DFT results

Q: What does PBEsol give for L12 TiCo3?
A: The lattice constant a is 3.546 Å, the density is 8.364 g/cm³, the mean distance to the nearest neighbour is 2.508 Å, the shortest distance from Ti to its first shell of neighbours is 2.508 Å and the longest distance from Ti to its first shell of neighbours is 2.508 Å.
As measured, it has a = 3.612 Å (295 K).